DFT (r2SCAN) predicts that TaNbCN (space group Pm, No. 6) has a shortest distance from N to its first shell of neighbours of 2.020 Å and a longest distance from N to its first shell of neighbours of 2.178 Å.
In experiments on TiO2 (rutile, P42/mnm), the bulk modulus is 224 GPa. PET-MAD-S 1.6 (machine-learned potential) predicts that TiO2 (space group Fd-3m, No. 227) has a bulk modulus of 89 GPa.
DFT-PBE predicts that Si4GeC3 (space group P-43m, No. 215) has a lattice constant a of 4.696 Å, a density of 3.543 g/cm³, a mean distance to the nearest neighbour of 2.009 Å, a shortest distance from Ge to its first shell of neighbours of 2.224 Å and a longest distance from Ge to its first shell of neighbours of 2.224 Å.
DFT (LDA) gives Ta2VN3 (space group P-6) (-2.25% biaxial strain in the (0001) plane) a volume of 10.0 Å³ per atom.
DFT-PBEsol predicts that In2AuSb3 (space group Cm, No. 8) (ordered variant in P1) has a volume of 32.5 Å³ per atom.
DFT (LDA) gives B2 AlRu (space group Pm-3m, No. 221) (uniaxially strained by -3% along [111], zero transverse strain) (remark: without LO-TO splitting) a highest zone-center phonon of 371 cm⁻¹.
In the lab, unstrained MgAg (Pm-3m) shows a volume of 17.64 Å³/atom (diffraction). EAM (force field) predicts that B2 MgAg (under biaxial strain of -1.5% in the (111) plane) has a volume of 19.3 Å³ per atom.
MACE-MPA-0 (machine-learned potential) predicts that Sc2BaSnO6 (space group R3) has a lowest optical phonon at the zone centre (negative if imaginary) of 92.94 cm⁻¹.
DFT-PBEsol predicts that TiCrC2 (space group R-3m, No. 166) (under biaxial strain of -1.6% in the (11-20) plane) has a lattice constant a of 2.902 Å, a lattice constant c of 14.19 Å, a density of 5.887 g/cm³, a mean distance to the nearest neighbour of 2.023 Å, a shortest distance from C to its first shell of neighbours of 2.004 Å and a longest distance from C to its first shell of neighbours of 2.105 Å.
In experiments on SnO2 (P42/mnm), the band gap is 3.5 eV (n-type electrode). hybrid DFT (HSE06) predicts that SnO2 (space group P4_2/nmc, No. 137) has a theoretical smallest direct gap of 2.807 eV.
DFT-PBE gives In2NAs (space group P-4m2, No. 115) (remark: without LO-TO splitting) a highest zone-center phonon of 389 cm⁻¹.
DFT-PBEsol gives BaFI (space group P4/nmm, No. 129) (keeping the BaFBr lattice) a mean distance to the nearest neighbour of 2.861 Å and a mean distance from the I site to its 9 nearest neighbours of 3.428 Å.
AM05 predicts that SrPbTi2O6 (space group I-42m) (remark: doubtful) has a hole mass (harmonic mean over directions) of 1.046 m_e.
DFT-PBEsol predicts that Ba2TiPbO6 (space group P4mm, No. 99) (remark: without LO-TO splitting) has a highest zone-center phonon of 708 cm⁻¹.
AM05+U gives NaCrO2 (space group C2/m) a magnetic moment of 0.00 μB per atom.
Measurements on Ga2O3 (C2/m) find a volume of 10.44 Å³/atom (273 K, diffraction). DFT-PBE gives Ga2O3 (space group R-3, No. 148) a volume of 10.7 Å³ per atom.